Calculated properties

- CuAuSi (110) (space group F$\bar{4}$3m), 8.1 Å thin film: r2SCAN+rVV10+SOC (remark: doubtful) density of states within about 0.2 eV of the Fermi level 0.268 states/eV per atom
- CuAgCo$_{2}$ (space group I4/mmm): EAM (force field) (remark: doubtful: it relaxed to a cell whose proportions differ from the given one's by over 8%) bulk modulus 140 GPa
- VTe5 (space group Cmcm), sheet, 1 layer: HSE06+D3(BJ) calculated band gap 0.00 eV
- AlAuSc (space group P$\bar{6}$2c): r²SCAN density of states within about 0.4 eV of the Fermi level 0.425 states/eV per atom
- Ir4Ni5 (space group I4/mmm): PET-OMat-S (machine-learned potential) volume 12.6 Å³ per atom
- SnRhCuSe$_{4}$ (space group Imma), rhodium-site titanium (TiRh), sublattice concentration 1/4: PBEsol+SOC (remark: doubtful: the moment doesn't fit the electron count, so bands are partly filled on this k-mesh) net spin moment of the cell 0.674 μB, largest spin moment on one atom 0.498 μB, largest orbital moment on one atom, in size 0.012 μB
- zircon-type LuVO4 (space group I41/amd), Ga substituting for V, 1 in 6: DD-PBE0 calculated widest gap near the Fermi level 3.125 eV, calculated gap between filled and empty levels 0.000 eV, net spin moment of the cell 2 μB, largest spin moment on one atom 0.409 μB [measured: undoped LuVO4 (I41/amd): band gap 3.87 eV (luminescence excitation spectra)]
- Pt$_{3}$Pd$_{2}$Fe$_{4}$ (space group Fmm2): r2SCAN+rVV10 (remark: doubtful: it includes the strain energy of another functional's geometry) energy of mixing from Fe4Pd5 and Fe4Pt5 in the I4/mmm structure -11.03 meV/atom